Al1 Fe1 (#221) by SevenNet-l3i5 (machine-learned potential) → volume 11.8 Å³ per atom [lab value: volume 12.32 Å³/atom (diffraction)]
HfSSe (P2/m), sheet, 3 layers by GLLB-SC → theoretical smallest direct gap 1.526 eV